r²SCAN+U run on C8H8N2Na2O14U (P-1) finished: volume = 10.4 Å³ per atom [measured: volume 10.46 Å³/atom (100 K, diffraction)]